First-principles data

With GW (G0W0@r2SCAN), we obtain for a manganese substitutional on arsenic (6-fold site) in As2Se3 [C2/m] (1/12 substitution) (remark: doubtful) a theoretical maximum bandgap in the neighbourhood of the Fermi energy of 0.503 eV. Experiment gives undoped As2Se3 (amorphous) an optical gap of 1.75 eV (approximate).
Calculations on LiNb3O8 [P1] with RS-DDH yield a theoretical maximum bandgap in the neighbourhood of the Fermi energy of 4.370 eV and a theoretical gap between the highest occupied and lowest unoccupied levels of 4.370 eV. Measurements on LiNb3O8 (P21/c) find a band gap of 3.89 eV (powder, optical absorption edge).
With rev-vdW-DF2, we obtain for a neutral Mo-on-W antisite (next to 5 S and 1 Te) in WMoS3Te [Pm] (24-atom cell) a theoretical maximum bandgap in the neighbourhood of the Fermi energy of 0.536 eV and a theoretical gap between the highest occupied and lowest unoccupied levels of 0.536 eV.
With PBEsol0, we obtain for CaGe2O5 [Pbam] a theoretical maximum bandgap in the neighbourhood of the Fermi energy of 5.863 eV and a theoretical gap between the highest occupied and lowest unoccupied levels of 5.863 eV.
With DFT-HSE06, we obtain for Sn5Ge5Si6 [P3m1] a theoretical maximum bandgap in the neighbourhood of the Fermi energy of 0.273 eV and a theoretical gap between the highest occupied and lowest unoccupied levels of 0.273 eV.
Calculations on Ga2BN3 [Imm2] with DFT-HSE06 yield a theoretical maximum bandgap in the neighbourhood of the Fermi energy of 4.101 eV and a theoretical gap between the highest occupied and lowest unoccupied levels of 4.101 eV.
Calculations on neutral gallium on the indium site in indium gallium phosphide (InGa3P4) [P-4m2] (32-atom simulation cell) with PBE0+SOC yield a theoretical maximum bandgap in the neighbourhood of the Fermi energy of 2.786 eV and a theoretical gap between the highest occupied and lowest unoccupied levels of 2.786 eV.
Calculations on a neutral tellurium vacancy (site 1 of 4) in Cd5Zn2Se3Te4 [P1] (28-atom simulation cell) with evGW@r2SCAN yield a theoretical maximum bandgap in the neighbourhood of the Fermi energy of 2.010 eV and a theoretical gap between the highest occupied and lowest unoccupied levels of 2.010 eV.